Formula	Symmetry	Functional	Volume [Å³ per atom]	measured
TiPdGe	P-62m	r2SCAN+rVV10	15	volume = 15.52 Å³/atom (293 K, diffraction)
HfPd2Al	I4/mmm	LAK	17	-